First-principles data

With EAM (force field), we obtain for η2-AlCu [No. 12] (started as C2/m) a mean atomic volume of 13.4 Å3/atom. In experiments on it, the volume is 14.03 Å³/atom (diffraction).
With DFT (PBE), we obtain for SrPtZn [Ima2] (-1.6% biaxial strain in the (001) plane) a computed band gap Eg of 0.00 eV.
Calculations on Sr2HfNbO6 [No. 123] with DFT (r2SCAN) yield a D_calc of 6.639 g/cm3, an average distance from each atom to its closest neighbor of 2.199 Å, a length of lattice vector a of 4.075 Å, a cell parameter along the c axis of 8.174 Å and a mean bond length between the Hf site and its 6 nearest neighbours of 2.048 Å.
Calculations on Hf2Si2PI [No. 99] with WC (remark: doubtful: it includes the strain energy of another functional's geometry) yield an enthalpy of formation of -0.71 eV atom⁻¹.
Calculations on HfWMo2N4 [P2/m] with SevenNet-l3i5 (machine-learned potential) yield a mean atomic volume of 10.5 Å3/atom.
With MACE-MPA-0 (machine-learned potential), we obtain for Ga4Al3As7 [No. 8] (-1.2% biaxial strain in the (100) plane) a mean atomic volume of 23.2 Å3/atom.
Calculations on CuInAl4S8 [No. 160] (-1.5% biaxial strain in the (11-20) plane) with DFT (PBE) yield a length of lattice vector a of 7.114 Å, a cell parameter along the c axis of 17.52 Å, a D_calc of 3.477 g/cm3, an average distance from each atom to its closest neighbor of 2.327 Å, a distance from aluminum to the closest atom in its first coordination shell of 2.293 Å and a longest Al bond length in the first coordination shell of 2.562 Å.
With DFT (PBE), we obtain for NaNbO2 [P3m1] a computed band gap Eg of 0.00 eV.
With DFT (PBEsol), we obtain for wurtzite AlSb [No. 186] (-2.25% biaxial strain in the (10-10) plane) (remark: without LO-TO splitting) a highest-frequency Γ mode without LO–TO splitting of 334 1/cm. In the lab, unstrained AlSb (F-43m) shows a highest zone-centre phonon of 319 cm⁻¹ (infrared reststrahlen reflectivity).
Calculations on Ba3ZrHf2O9 [No. 123] with DFT (PBE) (remark: doubtful: it includes the strain energy of another functional's geometry) yield an enthalpy of formation of -3.38 eV atom⁻¹.
With EAM (force field), we obtain for Fe2CoNi [No. 47] (+2% biaxial strain in the (100) plane) a mean atomic volume of 11.7 Å3/atom.
With PET-MAD-S 1.6 (machine-learned potential), we obtain for Hf2Ti2AlN3 [No. 194] (-2% biaxial strain in the (0001) plane) a strain energy Es of 10.63 meV per atom and a ⟨σ∥⟩ (tension positive) of -6.994 GPa.
With PBE+D3(BJ), we obtain for InGa5Al2Se8 [P3m1] (+3% biaxial strain in the (0001) plane) a computed Eg^dir of 0.324 eV.
With DFT (PBEsol), we obtain for Hf3Si3N8 [No. 174] a D_calc of 6.431 g/cm3, an average distance from each atom to its closest neighbor of 1.832 Å, a length of lattice vector a of 8.323 Å, a cell parameter along the c axis of 3.150 Å and a mean bond length between the Hf site and its 4 nearest neighbours of 2.021 Å.
Calculations on Fe4Co5Pd [No. 65] with DFT (LDA) yield a computed band gap Eg of 0.00 eV.
Calculations on Ti2Sn3O10 [P42/mnm] with DFT (PBE) yield a D_calc of 5.735 g/cm3, an average distance from each atom to its closest neighbor of 2.004 Å, a length of lattice vector a of 4.758 Å and a cell parameter along the c axis of 15.65 Å.